formula, symmetry, system, theory, remark, maximum zone-center phonon frequency (no LO-TO splitting) [cm-1], experiment
GaP, R-3m, +1.5% shear strain between [11-20] and [1-100], PBEsol, without LO-TO splitting, 459, "unstrained GaP (zinc blende, F-43m): highest zone-centre phonon = 367.3 cm⁻¹ (300 K, Raman scattering)"
Hf₂Zr₂O, "P4/mmm, No. 123", -, PBEsol, without LO-TO splitting, 477, -
ScCu₃O₆, "Cmmm, No. 65", -, SevenNet-0 (machine-learned potential), without LO-TO splitting, 624, -
L12 AgCu₃, -, -, PET-MAD-S 1.6 (machine-learned potential), without LO-TO splitting, 218, -
TlNiAlF6, P312, -, PBEsol, without LO-TO splitting, 564, -
K₂CdSnBr₆, "R3, No. 146", -, PBEsol, without LO-TO splitting, 157, -
Ir₂Ga₂Sn, "P3̄m1, No. 164", -, PET-OMat-S (machine-learned potential), without LO-TO splitting, 220, -
Ba₂HfO₄, "I4/mmm, No. 139", under biaxial strain of +0.5% in the (110) plane, PBEsol, without LO-TO splitting, 545, -
ZnAu₅P, "P4/mmm, No. 123", -, PET-OMat-S (machine-learned potential), without LO-TO splitting, 186, -
Ba₂InSbP, "P2₁/m, No. 11", -, PET-OMat-S (machine-learned potential), without LO-TO splitting, 293, -
Ga₂TeSe, "P6₃mc, No. 186", -, LDA, without LO-TO splitting, 301, -
Ba2RuMgN, P4/mmm, -, SevenNet-0 (machine-learned potential), without LO-TO splitting, 472, -
CaLa₂Ag₆, "P6/mmm, No. 191", -, PBEsol, without LO-TO splitting, 167, -
SrCuMnGe₂, "I4̄m2, No. 119", -, MACE-MPA-0 (machine-learned potential), without LO-TO splitting, 202, -
Hf₂TaV₃C₄, "P3̄m1, No. 164", -, PBEsol, without LO-TO splitting, 668, -
NbCoGa, P-62m, -, SevenNet-0 (machine-learned potential), doubtful: it relaxed to a cell whose proportions differ from the given one's by over 8%; without LO-TO splitting, 222, -
MgCoNi₃O₈, "R3̄m, No. 166", -, PBEsol, without LO-TO splitting, 620, -
GdOH, R-3m, -, PBEsol, without LO-TO splitting, 1052, -
In₂BiS, "P4/mmm, No. 123", -, GAM, without LO-TO splitting, 132, -
SnHgZn2S4, I-42m, -, MACE-MPA-0 (machine-learned potential), without LO-TO splitting, 258, -
Zr4Si2CN, P-3m1, -, PBEsol, without LO-TO splitting, 576, -
Sc₆Se₅, "C2/m, No. 12", -, r²SCAN, without LO-TO splitting, 268, -
Sr2LaO3F, P4/nmm, -, SevenNet-0+D3(BJ) (machine-learned potential), without LO-TO splitting, 552, -
K₂PdH₃Cl, "Amm2, No. 38", -, PET-MAD-S 1.6 (machine-learned potential), without LO-TO splitting, 1997, -
LaHgGa, "P6₃/mmc, No. 194", -, PBEsol, without LO-TO splitting, 171, -
VCu3, Pmmn, -, PET-OMat-S (machine-learned potential), without LO-TO splitting, 269, -
K2In, P6/mmm, -, PBEsol, without LO-TO splitting, 117, -
TaNb₂Cu₂Al₇, "Cm, No. 8", -, SevenNet-0 (machine-learned potential), without LO-TO splitting, 373, -
CoCu₃Sn₄, "P3̄m1, No. 164", -, PBEsol, without LO-TO splitting, 239, -
Ag₂ZnAl₂S₅, "Cm, No. 8", -, PET-MAD-S 1.6 (machine-learned potential), without LO-TO splitting, 475, -
TiRuFeGe, "F4̄3m, No. 216", -, PBEsol, without LO-TO splitting, 270, -
Mg₃ZnSe₂Te₂, "Pmm2, No. 25", -, PBEsol, without LO-TO splitting, 290, -